Calculated properties

Compound  Symmetry  Case  Theory  Remark  Result  expt.
CoRu7  Fm-3m  -  DFT-r2SCAN  -  density 12.08 g/cm³; mean distance to the nearest neighbour 2.651 Å; lattice constant a 7.497 Å; mean distance from the Ru site to its 12 nearest neighbours 2.651 Å  -
ordered MgS0.25Se0.75  Amm2, orthorhombic  -  DFT-HSE06  -  volume 25.3 Å³ per atom  -
Pt2In  P6_3/mmc, hexagonal  +1% (0001) biaxial strain  MS0  -  volume 16.7 Å³ per atom  -
C14 TiCr2  -  -  DFT-r2SCAN  -  density of states within about 0.4 eV of the Fermi level 0.672 states/eV per atom  -
Al5N2As2Sb  R3m, rhombohedral  -  PET-OMAD-S (machine-learned potential)  -  formation energy -0.33 eV per atom  -
Cs4MgCdSn2  C2/m  -  SOGGA  -  bulk modulus 12 GPa  -
La2GeBr2  R-3m, rhombohedral  -  optB88-vdW  -  lowest optical phonon at the zone centre (negative if imaginary) 66.22 cm⁻¹  -
Ca6In2O  Fm-3m, cubic  +1% (110) biaxial strain  DFT-PBEsol  -  volume 27.0 Å³ per atom  -
AgC4P3  Ima2, orthorhombic  -  r2SCAN+D3(BJ)  -  onset of strong absorption (10 per μm) 0.762 eV; reflectance at 589 nm 29.47 %; refractive index at 589 nm 2.367; extinction coefficient at 589 nm 1.445; refractive index at 193 nm 1.433; extinction coefficient at 193 nm 0.806  -
B2 TiAu  Pm-3m  at 2.5 GPa  DFT-HSE06  -  density of states within about 0.2 eV of the Fermi level 0.482 states/eV per atom; spin polarisation near the Fermi level 13.69 %; largest spin moment on one atom 0.983 μB  TiAu (Pmma): ordered moment = 0.15 μB (for Ti, at 2 K, by neutron diffraction, on a polycrystal)
ZrCoSi3  Cmmm  -  PET-OMat-S (machine-learned potential)  -  volume 15.1 Å³ per atom  -
Hf2PdP  Cmcm, orthorhombic  -  optB88-vdW  -  density of states within about 0.2 eV of the Fermi level 0.622 states/eV per atom  -
Mn2InAl  P4/mmm  -  MACE-MPA-0 (machine-learned potential)  -  bulk modulus 110 GPa  -
ordered Ga0.2Al0.8P  I-4m2, tetragonal  using the GaAl4As5 cell parameters  DFT-HSE06  -  calculated band gap 2.45 eV  -
Pb3ZnSe4  R-3m  -  optB88-vdW  doubtful: it includes the strain energy of another functional's geometry  formation energy -0.58 eV per atom  -
Pt2NiRu3  R3m, rhombohedral  using the Pt2NiAl3 cell parameters  optB86b-vdW  -  density of states within about 0.2 eV of the Fermi level 1.240 states/eV per atom  -
Ba3Mn2S6  I4/mmm, tetragonal  collinear AFM, moments changing sign from one (110) plane to the next  DFT-PBEsol  -  calculated band gap 0.00 eV  -
EuSrTi2O6  I-42m, tetragonal  -0.75% (001) biaxial strain  MACE-MPA-0 (machine-learned potential)  -  volume 12.1 Å³ per atom  -
Cs2ScI5  P4/mmm  -0.75% uniaxial strain along [001]  DSH  -  calculated band gap 4.63 eV  -
CoSnO3  R-3, rhombohedral  ε = -3% along [0001], all other strain components zero  DFT-r2SCAN  -  magnetic moment 0.60 μB per atom  -
Ca2NiN2  I4/mmm, tetragonal  [001]–[110] shear strain: +3.6%  LDA+U  -  magnetic moment 0.00 μB per atom  -
La4Ir3Ge  Pmm2  at 3 GPa  MACE-MPA-0 (machine-learned potential)  -  volume 23.9 Å³ per atom  -
ThZrTiO6  Cm, monoclinic  ε_[100] = +0.8%, uniaxial  DFT-PBEsol  doubtful  electron effective mass 3.36 electron masses  -
Ir4Al5  P-1  -  MACE-MPA-0 (machine-learned potential)  -  bulk modulus 176 GPa  -
Rh5RuAl6  Cmmm, orthorhombic  -  DFT-PBEsol  without LO-TO splitting  highest zone-center phonon 421 cm⁻¹  -
MgC2  P4_2/mnm, tetragonal  +1.6% biaxial strain in (001), no Poisson relaxation  DFT (LDA)  -  calculated band gap 2.33 eV  -
n = 3 Ruddlesden–Popper Sr4Ti3O10  -  -  DFT-r2SCAN  -  lattice constant a 3.911 Å; lattice constant c 28.20 Å; density 5.037 g/cm³; mean distance to the nearest neighbour 2.111 Å; shortest distance from Sr to its first shell of neighbours 2.491 Å; longest distance from Sr to its first shell of neighbours 2.786 Å  a = 3.9 Å (Ruddlesden-Popper n=3)
LaHfNO2  Pmma, orthorhombic  at 2.5 GPa  DFT-r2SCAN  -  longest distance from N to its first shell of neighbours 2.043 Å; change in volume -1.301 %  -
Y2InGa2Sb5  I4mm  -  MACE-MPA-0 (machine-learned potential)  without LO-TO splitting  highest zone-center phonon 171 cm⁻¹  -
Ru4Pd4Ni  I4/mmm, tetragonal  ε_[001] = +1%, uniaxial  DFT-r2SCAN  -  reflectance at 589 nm 77.17 %; refractive index at 589 nm 2.661; extinction coefficient at 589 nm 5.763; refractive index at 193 nm 0.766; extinction coefficient at 193 nm 2.134  -
RbHgTlCl6  P312, trigonal  using the CsHgTlCl6 cell parameters  DFT-r2SCAN  -  shear modulus (Hill average) 3.33 GPa; Young's modulus (Hill average) 9.03 GPa; elastic constant C11 21.76 GPa; elastic constant C12 14.28 GPa; elastic constant C13 5.38 GPa  -
CrW3C2N2  P3m1, trigonal  -  WC  -  calculated band gap 0.00 eV  -